Simulation summary

- Ba3ThSe7 [Imm2]: HSE06 calculated direct band gap 1.86 eV
- sodium manganese chloride Na$_{2}$MnCl$_{4}$ [Pbam]: PBE maximum atomic magnetic moment μ$_{max}$ 4.35 μ_B, magnetization 0.00 T, min(E$_{non}$-FM) − E$_{FM}$ -8 meV per magnetic atom
- B$_{2}$FeO$_{4}$ [I-42d]: r2SCAN+U rigidity modulus 96 GPa, Young's modulus 245 GPa
- NaOH [Cmc21]: PBE average volume per atom 10 Å³ per atom [expt.: NaOH (P21/m): volume 10.98 Å³/atom (diffraction)]
- AuTm₆SiN₂ [R32]: r²SCAN enthalpy of formation -1.2 eV/atom
- iron titanium oxide FeTiO$_{3}$ [P1]: r2SCAN+U average volume per atom 11 Å³ per atom [expt.: FeTiO3 (R-3): volume 10.53 Å³/atom (diffraction)]
- manganese chromium oxide MnCr$_{2}$O$_{6}$ [P-1]: r2SCAN+U maximum atomic magnetic moment μ$_{max}$ 2.68 μ_B, magnetization 0.92 T, min(E$_{non}$-FM) − E$_{FM}$ 19 meV per magnetic atom
- niobium cobalt boride NbCoB [P-62m]: r²SCAN enthalpy of formation -0.6 eV/atom
- V2ReMn [Fm-3m], double counting: fixed, kelvin: 600: PBEsol+DMFT at 600 K with a fixed double counting, paramagnetic DMFT bandgap E$_{g}$ in the PM phase 0.0 eV, ratio of the DMFT effective mass to the band mass 1.3, DMFT Sommerfeld coefficient C$_{el}$/T per formula unit 6.3 mJ/(mol K²), maximum persistent local moment μ$_{loc}$ (one Cartesian component, paramagnetic DMFT) 0.3 μ_B, largest instantaneous local magnetic moment along one axis from DMFT 2.04 μ_B
- La2CuAs2 [P63/mmc]: r²SCAN enthalpy of formation -1.4 eV/atom
- FeH$_{3}$O$_{3}$ [P6$_{3}$]: r²SCAN maximum atomic magnetic moment μ$_{max}$ 3.91 μ_B, magnetization 0.00 T, min(E$_{non}$-FM) − E$_{FM}$ -201 meV per magnetic atom
- magnesium molybdenum oxide Mg$_{2}$Mo$_{3}$O$_{11}$ [P3]: r²SCAN density 2.50 g/cm3, E$_{coh}$ per atom 5.54 eV/atom
- manganese iron sulfide Mn$_{5}$Fe$_{2}$S$_{8}$ [Pm]: r2SCAN+rVV10 (remark: the magnetic order is undecided) net magnetic moment μ 1.0 μB/atom
- Li7Pt2As3 [P3m1]: r²SCAN average volume per atom 14 Å³ per atom
- cobalt chloride CoCl$_{2}$ [R-3m]: PBE density 2.96 g/cm3, signed distance to the hull of all other phases (positive above) -21 meV atom⁻¹, E$_{coh}$ per atom 3.24 eV/atom [expt.: density 3.356 g/cm³ (hexagonal, 298 K), cohesive energy 3.42 eV per atom (heats of formation)]
- cesium cobalt oxide Cs$_{4}$Co$_{3}$O$_{8}$ [P-4]: r2SCAN+U density 4.64 g/cm3, signed distance to the hull of all other phases (positive above) 158 meV atom⁻¹